Calculated properties

Q: What does MACE-MPA-0 (machine-learned potential) give for ordered Zr0.75Ti0.25O2 (space group P-4m2) (at 6 GPa)?
A: The mean atomic volume is 11.0 A^3/atom.

Q: What does rVV10 give for ordered BiTe0.5Se0.5 (space group P3m1) (remark: doubtful: it includes the strain energy of another functional's geometry)?
A: The formation energy per atom is -0.23 eV/atom.

Q: What does DFT-PBEsol give for TiO2 (space group Fd-3m)?
A: The mean atomic volume is 12.1 A^3/atom.
Experiment gives TiO2 (P42/mnm) a volume of 10.38 Å³/atom (diffraction).

Task: estimate the SevenNet-l3i5 (machine-learned potential) result for Sr2ZrPbO6 (space group P4/mmm) (remark: without LO-TO splitting).
Answer: ω_max(Γ) 739 cm⁻¹

Task: estimate the GFN1-xTB (tight binding) result for Bi2Se (space group P-3m1) (remark: doubtful: it relaxed to a cell whose proportions differ from the given one's by over 8%).
Answer: mean atomic volume 28.5 A^3/atom

Q: What does DFT-PBE give for TiIr2NiSi4 (space group Pm)?
A: The formation energy per atom is -0.41 eV/atom.

Task: estimate the HSE06@PBE result for an ultrathin sheet of ordered GeS0.25Se0.25Te0.5 (+3% biaxial strain in its plane).
Answer: IP 4.75 eV

Task: estimate the hybrid DFT (HSE06) result for an ultrathin sheet of SnSe2.
Answer: electron affinity (EA) 5.02 eV

Q: What does PBE0@PBE give for ordered Cd0.2Zn0.8S0.2Se0.8 (space group Imm2)?
A: The theoretical direct band gap is 2.889 eV.

Task: estimate the MACE-MPA-0 (machine-learned potential) result for TaW4GeSi9 (space group I4mm).
Answer: formation energy per atom -0.32 eV/atom

Task: estimate the DFT-PBEsol result for Pb2FeNbO6 (space group P4/mmm) (+1.5% biaxial strain in the (100) plane).
Answer: mean atomic volume 12.6 A^3/atom

Q: What does DFT-PBEsol give for GaPb3 (space group Fm-3m) (remark: doubtful)?
A: The mean carrier speed at the Fermi energy is 9.563 10⁵ m/s.

Task: estimate the DFT (LDA) result for AgScSe2 (space group I41/amd).
Answer: theoretical direct band gap 0.997 eV

Q: What does DFT-PBE give for Pt3Ag (space group Cmmm) (remark: doubtful: it includes the strain energy of another functional's geometry)?
A: The formation energy per atom is 0.01 eV/atom.

Q: What does DFT-PBE give for MnFeV2O7 (space group C2) (remark: doubtful: the gap is so narrow that the bands may be crossed or inverted)?
A: The theoretical E_gap is 0.08 eV.

Q: What does DFT-PBE give for ordered InGa0.5Al0.5O3 (space group P-6m2) (-1.5% biaxial strain in the (0001) plane)?
A: The mean atomic volume is 11.4 A^3/atom.

Q: What does SevenNet-0+D3(BJ) (machine-learned potential) give for Y4P2O3 (space group P-6m2)?
A: The formation energy per atom is -2.46 eV/atom.

Task: estimate the LAK result for Hf2TiCN2 (space group Imm2) (remark: doubtful: it includes the strain energy of another functional's geometry).
Answer: formation energy per atom -1.60 eV/atom

Q: What does PET-OMat-S (machine-learned potential) give for an ultrathin sheet of HfSnSiGeTe8?
A: The formation energy per atom is -0.25 eV/atom.

Q: What does PW91 give for Li2MnN2 (space group P-3m1)?
A: The maximum site-projected spin moment is 2.790 μ_B.

Q: What does DFT (r2SCAN) give for AlBAsSb (space group Pmm2)?
A: The ρ is 4.672 g/cm3, the average nearest-neighbor distance ⟨d_NN⟩ is 2.299 angstrom, the unit-cell edge length a is 3.810 angstrom, the unit-cell parameter b is 3.859 angstrom, the c-axis lattice parameter is 5.667 angstrom and the average Al-site bond length (4 nearest neighbors) is 2.512 angstrom.

Q: What does r2SCAN+D4 give for Na2SiO3 (space group Cmc21) (+2% biaxial strain in the (010) plane, other dimensions held) (remark: doubtful)?
A: The directional harmonic mean hole mass ⟨1/m_h*⟩⁻¹ is 3.375 m_e.

Q: What does DFT-PBEsol give for CuInSe2 (space group P-4m2) (at 1.5 GPa)?
A: The (V − V_0)/V_0 is -2.213 %.

Q: What does DFT-PBEsol give for PdRu3Ge4 (space group Pm)?
A: The density of states N(E) averaged over approximately E_F ± 0.2 eV is 0.474 states/eV per atom.